DFT results

* WMoS3Se (P3m1), +6.75% shear strain between [1-100] and [11-20]: PBE+D3(BJ) energy relative to the unstrained cell 22.87 meV/atom, shear stress 6.014 GPa
* AgLi2Sb (Fm-3m): DFT-PBEsol volume 17 Å³ per atom [measured: AgLi2Sb (F-43m): volume = 17.83 Å³/atom (diffraction)]